Formula; Symmetry; Case; Method; Remark; Electron effective mass m* [m0]; expt.
cubic Sr3GeSe4; Pm-3m; -; revPBE; -; 0.17; -
xenotime-type scandium orthophosphate; -; under uniaxial strain of -0.75% in the [110] direction; GGA-PBEsol; doubtful; 2.28; -
spinel nickel germanate; -; (001) biaxial strain, ε = +0.8%; GGA-PBEsol; doubtful; 0.71; -
rocksalt silver(I) chloride; Fm-3m; strained +1.5% in shear between [001] and [110]; GGA-PBE; -; 0.27; unstrained AgCl (Fm-3m): electron mass = 0.302 m_e
trigonal TiSnS3Se; P3m1; -; MS2; doubtful: the gap is so narrow that the bands may be inverted; 0.64; -
orthorhombic NaAgH2O2; Pma2; (010) biaxial strain, ε = +1.2%; vdW-DF-cx; -; 0.65; -
hexagonal bismuth pentafluoride; P6_3/mmc; -; r²SCAN+D3(BJ); doubtful; 0.69; -
hexagonal Mg4As2Te; P-6m2; -; r²SCAN; -; 0.16; -
rhombohedral MnBi2S4; R-3m; -; optB88-vdW; -; 0.23; -
HfZr2TiO8; Pmm2; -; mBJ; doubtful; 1.97; -
rhombohedral ordered W0.5Mo0.5S2; R3m; (0001) biaxial strain, ε = +2%; PBE+D3(BJ); -; 0.63; -
hexagonal ordered W0.5Mo0.5SeTe; P-6m2; (0001)-plane biaxial strain: +2.4%, cell clamped out of plane; LDA; doubtful: the gap is so narrow that the bands may be inverted; 0.61; -
pyrochlore AgTaO3; Fd-3m; +2.4% biaxial strain in the (110) plane; r²SCAN; -; 0.44; -
trigonal YGaAl2N4; P3m1; lattice parameters set to ScGaAl2N4 values; GGA-PBE; -; 0.25; -
Si5GeN8; Cc; +2.25% shear strain between [001] and [010]; r²SCAN; -; 0.48; -
SnGe2N4; Imma; +0.75% biaxial strain in the (001) plane; LDA; -; 0.12; -
InGaO3; Cm; -2.4% uniaxial strain along [010]; r²SCAN; -; 0.21; -
rhombohedral Sr2LaRuO6; R-3; -; GGA-PBEsol; "not the ground state; doubtful: the gap is so narrow that the bands may be inverted"; 0.76; -
tetragonal ordered Hf0.75Zr0.25O2; I-42m; (001) biaxial strain, ε = +2%; GGA-PBE; -; 0.83; -
YSc4InN6; Cm; -; GGA-PBE; doubtful; 0.40; -
orthorhombic KScZr2O6; Amm2; -; r²SCAN+D3(BJ); -; 1.63; -
tetragonal ordered Ba0.5Sr0.5TiO3; P4/mmm; strained +4.5% in shear between [110] and [001]; GGA-PBEsol; -; 0.56; -
monoclinic MgCd4ZnTe6; Cm; (001)-plane biaxial strain: +1%, cell clamped out of plane; r²SCAN; -; 0.11; -
tetragonal ordered Hf0.25Zr0.5Ti0.25Se2; P-42m; -; r²SCAN; doubtful; 1.53; -
tetragonal SrPbSn2O6; I4mm; -; optB88-vdW; -; 0.19; -
cubic barium tin oxide; Pm-3m; under uniaxial strain of -1.5% in the [001] direction; PBE+SOC; -; 0.13; BaSnO3 (cubic perovskite, Pm-3m): electron mass = 0.19 m_e (doped, film, 300 K, FTIR free carrier absorption with Hall carrier concentration)
monoclinic ordered Zr0.25Ti0.75O2; Cm; -; LDA; doubtful; 1.99; -
monoclinic silicon dioxide; Cc; -; r²SCAN; -; 0.55; SiO2 (amorphous): electron mass = 0.5 m_e (film, tunnelling effective mass, thermally grown thin oxide, Fowler-Nordheim tunnelling)
orthorhombic ordered W0.25Mo0.75S1.5Se0.5; Pmm2; -; PBE+D3(BJ); doubtful; 0.57; -
tetragonal lead zirconium oxide; P4mm; (001)-plane biaxial strain: +2%, cell clamped out of plane; rev-vdW-DF2; -; 0.34; -
cubic ordered Ba0.5Ca0.5TiO3; Fm-3m; lattice parameters set to BaSrTi2O6 values; BLYP; -; 0.57; -
ZrSiC2; P63mc; -; GGA-PBEsol; -; 0.45; -